Q: What does HSE06 give for NaSrHfNbO6 [F-43m]?
A: The cell length a is 8.043 Å, the theoretical density is 6.102 g/cc and the nearest-neighbor distance averaged over all atoms is 2.152 Å.

Q: What does r2SCAN+D3(BJ) give for mercury monoxide (HgO) [P3221]?
A: The V/N is 16.2 Å^3/atom.
In experiments on HgO (Imm2), the volume is 16.13 Å³/atom (diffraction).

Task: estimate the r2SCAN+D3(BJ) result for C6H18AlCl3N2 [Pnma].
Answer: calculated electronic band gap 6.62 eV

Q: What does TM give for rock-salt titanium(IV) carbide [Fm-3m]?
A: The V/N is 10.1 Å^3/atom.
As measured, it has a volume of 10.13 Å³/atom (diffraction).

Q: What does r2SCAN give for CdGa4P4Se [R3m]?
A: The orientationally averaged effective hole mass (harmonic average) is 0.259 mₑ.

Task: estimate the r2SCAN result for ScFe2CoC [P4/mmm].
Answer: V/N 11.9 Å^3/atom

Q: What does rVV10 give for carbon ditelluride (CTe2) [Pbcn] (-1.2% biaxial strain in the (001) plane)?
A: The V/N is 33.2 Å^3/atom.

Q: What does evGW@r2SCAN give for AlTiTaO6 [P42nm]?
A: The calculated electronic band gap is 4.58 eV.

Task: estimate the r2SCAN result for HfMnRhGe [F-43m].
Answer: electron effective mass m* 1.84 mₑ

Q: What does PET-OMat-S (machine-learned potential) give for La4Pb2O [I4/mmm] (-2.4% uniaxial strain along [100])?
A: The V/N is 30.3 Å^3/atom.

Q: What does PBEsol+DMFT give for gamma-manganese(IV) oxide [C2/m] (remark: not the ground state)?
A: The largest screened d-shell local moment in the paramagnetic phase is 2.913 μ_B and the maximum instantaneous local moment of a d shell is 3.119 μ_B.

Q: What does PBEsol+DMFT give for FeCuC5N6O [I4mm] (-0.8% biaxial strain in the (110) plane)?
A: The calculated electronic band gap is 1.77 eV.

Q: What does HSE06 give for NaAu3HfTe4 [P-43m]?
A: The calculated electronic band gap is 1.31 eV.

Q: What does WC give for PdTe5 [C2/m] (+2% biaxial strain in the (001) plane)?
A: The D(E) averaged from about 0.2 eV below to about 0.2 eV above E_F is 0.170 states/eV per atom.

Task: estimate the r2SCAN+D3(BJ) result for AlIn3Br12 [C2].
Answer: V/N 30.3 Å^3/atom

Task: estimate the r2SCAN result for Zr8C4N [P-4m2].
Answer: calculated electronic band gap 0.00 eV

Task: estimate the WC result for TaZnAl2 [I-4m2].
Answer: V/N 15.4 Å^3/atom

Q: What does r2SCAN give for wurtzite-stannite copper zinc silicon selenide (at 0.5 GPa)?
A: The onset energy of strong light absorption (abs. coeff. 10/μm) is 2.588 eV, the reflectivity at 589 nm is 27.19 %, the index of refraction at 589 nm is 3.161, the optical constant k at λ = 589 nm is 0.229, the index of refraction at 193 nm is 2.291 and the optical constant k at λ = 193 nm is 1.992.

Task: estimate the r2SCAN result for GeSc2S4 [C2/m].
Answer: V/N 21.6 Å^3/atom

Q: What does LDA give for LaNi4In [Cmmm]?
A: The calculated electronic band gap is 0.00 eV.

Q: What does MS1 give for Li4LuSc3Te8 [C2/m]?
A: The electron effective mass m* is 0.40 mₑ.

Task: estimate the r2SCAN result for TaNbV2Cr2 [Imm2].
Answer: calculated electronic band gap 0.00 eV

Q: What does PBEsol+DMFT give for ZrV2N [P4/nmm]?
A: The largest screened d-shell local moment in the paramagnetic phase is 0.392 μ_B, the maximum instantaneous local moment of a d shell is 1.916 μ_B and the quasiparticle mass enhancement is 1.327.

Task: estimate the HSE06@PBE result for Y4SiO8 [C2/m] (at 3 GPa).
Answer: calculated electronic band gap 5.23 eV